| Formula | Symmetry | Case | experiment | Functional | Remark | Result |
|---|---|---|---|---|---|---|
| monoclinic TaTiHfNb<sub>3</sub>Si<sub>4</sub> | No. 6 | - | - | DFT (r2SCAN) | - | density of states within about 0.4 eV of the Fermi level 0.343 states/eV per atom; highest zone-centre vibration of the computed cell 478.6 cm⁻¹; energy of mixing from TaTiNb4Si4 and TaTiHf4Si4 in the P4/m structure -11.62 meV/atom |
| KB2BiO6 | R-3 | - | - | DFT-PBEsol | doubtful | hole mass (harmonic mean over directions) 5.137 m_e |
| delafossite copper(I) aluminate | No. 166 | -1% isotropic strain within the (11-20) plane | - | DD-RSH-CAM | - | calculated smallest direct gap 5.129 eV |
| spinel magnesium orthogermanate | - | - | volume = 10.01 Å³/atom (diffraction) | DFT-PBEsol | - | volume 10.1 Å³/atom |